Simulation summary

We ran revPBE on Cu3Au-type Ni3Pt and found that its mean atomic volume is 12.5 Å³ per atom. We ran GGA-PBEsol on GeO2 [I4_1/amd, no. 141] (at the lattice parameters of TiO2) and found that its lowest zone-center optical phonon frequency (negative if imaginary) is 170.3 1/cm, its ⟨ε_∞⟩ is 4.434 and its orientationally averaged refractive index in the long-wavelength limit is 2.106. Measurements on unstrained GeO2 (P42/mnm) find an electronic permittivity of 4.4 (along c). Measurements on unstrained GeO2 (amorphous) find a refractive index of 1.607 (at 589 nm). When PbZrO3 [Amm2] (at 1.5 GPa) is calculated with HSE03, the calculated E_gap is 3.46 eV. When Na2PbPBr [Cmmm, no. 65] is calculated with LDA (remark: doubtful), the D(E) averaged from about 0.2 eV below to about 0.2 eV above E_F is 0.184 states/eV per atom. When Mn3SnN [Pm-3m, no. 221] is calculated with GGA-PBEsol, the ΔE_f is -0.29 eV per atom. When CdCuO2 [P3m1, no. 156] is calculated with LDA (remark: doubtful), the mean atomic volume is 12.9 Å³ per atom. We ran GGA-PBEsol on Co3GeSnS2 [R-3m, no. 166] (ε_biax = -1.5% in the (0001) plane, all other strains zero) and found that its mean nearest-neighbour distance is 2.260 Å, its distance from cobalt to the closest atom in its first coordination shell is 2.139 Å and its largest Co–ligand distance in the first coordination shell is 2.139 Å. When NiCu2 [Fm-3m, no. 225] is calculated with GGA-PBE, the G_Hill is 8.66 GPa, the E_VRH is 25.35 GPa, the elastic modulus C11 is 122.8 GPa, the elastic modulus C12 is 113.5 GPa, the elastic modulus C44 is 13.12 GPa and the Hill-averaged Poisson ratio is 0.464. We ran GGA-PBE on Fe3SSe2 [P3m1, no. 156] and found that its mean atomic volume is 20.0 Å³ per atom. When NaAgH2O2 [Pma2, no. 28] is calculated with LDA, the mean atomic volume is 9.3 Å³ per atom. We ran PET-OMat-S (machine-learned potential) on Pb3SnSe4 [P4/mmm] and found that its mean atomic volume is 29.5 Å³ per atom. When Ti5Si3C [P6_3/mcm, no. 193] (+1.5% (0001) biaxial strain) is calculated with GGA-PBEsol, the mean atomic volume is 13.8 Å³ per atom.